TaRhAl2 (P4/mmm), on the lattice of TaRhCo2
functional: LDA
DOS near EF (about ±0.2 eV): 0.459 states/eV per atom
Fermi velocity averaged over the Fermi surface: 5.515 10⁵ m/s

B32 LiAl
functional: PW91
atomic volume: 16.2 Å^3/atom

TlBiTe2 (R-3m, rhombohedral)
functional: PBE0@PBE
calculated minimum direct band gap: 0.924 eV

α-GeTe, -1% (0001) biaxial strain
functional: r2SCAN
remark: without LO-TO splitting
maximum zone-center phonon frequency (no LO-TO splitting): 162 cm-1
observed: unstrained GeTe (R3m): highest zone-centre phonon 123 cm⁻¹ (Raman)

ZrWC (P3m1)
functional: PBE
DOS near EF (about ±0.2 eV): 0.500 states/eV per atom
Fermi velocity averaged over the Fermi surface: 2.109 10⁵ m/s
ħω_p (directional average): 1.500 eV
Drude plasma frequency for light polarized in the basal plane: 1.488 eV
unscreened plasma frequency along c: 1.525 eV
product of resistivity and electron mean free path, averaged over directions: 49.42 10⁻¹⁶ Ω m²

NbWCo6 (P-6m2, hexagonal)
functional: r2SCAN
remark: without LO-TO splitting
maximum zone-center phonon frequency (no LO-TO splitting): 312 cm-1

ordered Sc0.5Ga0.5N (R-3m, rhombohedral), +1% (0001) biaxial strain, out-of-plane dimension fixed
functional: PBEsol
ΔE vs. the undeformed cell: 3.425 meV atom⁻¹
mean in-plane stress σ∥ (positive = tensile): 5.400 GPa

rock-salt LiF
functional: GW (G0W0@PBE)
calculated energy band gap: 13.53 eV
observed: band gap 13.6 eV (NaCl structure)

TiRuPtSi2 (I-4m2, tetragonal)
functional: PBE
DOS near EF (about ±0.2 eV): 0.538 states/eV per atom

cristobalite-like BPO4, -1.5% (100) biaxial strain
functional: HSE06@PBE
calculated energy band gap: 9.50 eV

GaAlBP3 (P3m1, trigonal)
functional: PET-OMAD-S (machine-learned potential)
G_VRH: 54.10 GPa
E_VRH: 136.9 GPa
elastic constant C11: 163.7 GPa
elastic constant C12: 56.40 GPa
elastic constant C13: 54.43 GPa
elastic constant C33: 224.6 GPa

ordered Mg0.5Hg0.5S (P-4m2, tetragonal), +1% (001) biaxial strain
functional: HSE06@PBE
calculated energy band gap: 2.12 eV

BN (P-6m2, hexagonal), -3% (0001) biaxial strain, out-of-plane dimension fixed
functional: rev-vdW-DF2
average nearest-neighbor distance: 1.407 Å
min. N–1NN distance: 1.407 Å
maximum distance from N to its first-shell neighbors: 1.407 Å

TiTaNbAl5 (P4/mmm, tetragonal)
functional: r2SCAN
calculated energy band gap: 0.00 eV

ZrNb2C3 (P-3m1, trigonal)
functional: PBEsol
DOS near EF (about ±0.2 eV): 0.314 states/eV per atom
ħω_p (directional average): 5.512 eV
Drude plasma frequency for light polarized in the basal plane: 5.575 eV
unscreened plasma frequency along c: 5.385 eV
product of resistivity and electron mean free path, averaged over directions: 11.12 10⁻¹⁶ Ω m²
resistivity–mean free path product in the basal plane: 10.95 10⁻¹⁶ Ω m²

hcp Os, -0.8% (0001) biaxial strain
functional: optB86b-vdW
DOS near EF (about ±0.2 eV): 0.602 states/eV per atom
Fermi velocity averaged over the Fermi surface: 7.942 10⁵ m/s
ħω_p (directional average): 8.611 eV
Drude plasma frequency for light polarized in the basal plane: 8.150 eV
unscreened plasma frequency along c: 9.465 eV
product of resistivity and electron mean free path, averaged over directions: 5.433 10⁻¹⁶ Ω m²

TiWC (R3m, rhombohedral)
functional: MACE-MPA-0 (machine-learned potential)
remark: without LO-TO splitting
maximum zone-center phonon frequency (no LO-TO splitting): 599 cm-1

TaSiC2 (P3m1, trigonal)
functional: PBEsol
product of resistivity and electron mean free path, averaged over directions: 13.37 10⁻¹⁶ Ω m²
resistivity–mean free path product in the basal plane: 14.48 10⁻¹⁶ Ω m²
bulk resistivity × MFP, c direction: 11.60 10⁻¹⁶ Ω m²
Voigt-Reuss-Hill Poisson ratio ν_VRH: 0.291
polycrystalline longitudinal sound velocity: 6.566 km s⁻¹
aggregate shear-wave velocity VS: 3.564 km s⁻¹

CsCl-type LuAu
functional: PBEsol
atomic volume: 21.0 Å^3/atom
observed: volume 21.35 Å³/atom (diffraction)

B4 MgSe
functional: PBEsol
G_VRH: 14.51 GPa
E_VRH: 39.54 GPa
elastic constant C11: 69.22 GPa
elastic constant C12: 41.25 GPa
elastic constant C13: 35.74 GPa

NbVFe2Sb2 (P-4m2)
functional: PET-OMAD-S (machine-learned potential)
G_VRH: 53.56 GPa
E_VRH: 146.1 GPa
highest Gamma-point phonon wavenumber of the calculated cell: 326.5 cm-1
mixing energy relative to NbFeSb and VFeSb in the F-43m structure: 10.36 meV atom⁻¹
Voigt-Reuss-Hill Poisson ratio ν_VRH: 0.364
polycrystalline longitudinal sound velocity: 5.454 km s⁻¹

Ca2PI (R-3m, rhombohedral), at a pressure of 4 GPa
functional: PBEsol
a-axis lattice constant: 4.135 Å
lattice parameter c: 21.13 Å
ρ: 3.790 g/cm^3
average nearest-neighbor distance: 2.871 Å
min. I–1NN distance: 3.203 Å
maximum distance from I to its first-shell neighbors: 3.203 Å
observed: Ca2PI (R-3m) at ambient pressure: a = 4.31, c = 22.19 Å (diffraction)

Ga2ScN3 (I-4m2, tetragonal), at the lattice parameters of Ga2AlN3
functional: LDA
orientationally averaged effective hole mass (harmonic average): 0.910 m_0

HfWSi (P3m1, trigonal)
functional: r2SCAN
lowest zone-center optical phonon frequency (negative if imaginary): 108.9 cm-1

HfTaNbN3 (I4mm, tetragonal)
functional: MACE-MPA-0 (machine-learned potential)
remark: without LO-TO splitting
maximum zone-center phonon frequency (no LO-TO splitting): 561 cm-1

Pd (Fm-3m, cubic), +2.25% (001) biaxial strain
functional: PET-OMat-S (machine-learned potential)
ΔE vs. the undeformed cell: 3.214 meV atom⁻¹
mean in-plane stress σ∥ (positive = tensile): 1.353 GPa

beta′-MgAg, +2.4% (110) biaxial strain
functional: optB88-vdW
remark: doubtful
ΔE vs. the undeformed cell: 8.926 meV atom⁻¹

hexagonal La2O2S, +4.5% (0001) biaxial strain
functional: PBEsol
remark: without LO-TO splitting
maximum zone-center phonon frequency (no LO-TO splitting): 431 cm-1

TiMoC (I-4m2, tetragonal)
functional: PET-MAD-S 1.6 (machine-learned potential)
formation energy per atom: -0.48 eV atom⁻¹

Li2AuSn (F-43m)
functional: PET-OMAD-S (machine-learned potential)
G_VRH: 24.15 GPa
E_VRH: 64.25 GPa
elastic constant C11: 73.25 GPa
elastic constant C12: 58.02 GPa
elastic constant C44: 49.63 GPa
Voigt-Reuss-Hill Poisson ratio ν_VRH: 0.330

AlB2-type YB2 (P6/mmm, hexagonal)
functional: PBEsol
atomic volume: 11.8 Å^3/atom
observed: volume 11.98 Å³/atom (diffraction)

RuIrGeTi (P4mm, tetragonal)
functional: r2SCAN
resistivity–mean free path product in the basal plane: 9.548 10⁻¹⁶ Ω m²
bulk resistivity × MFP, c direction: 37.58 10⁻¹⁶ Ω m²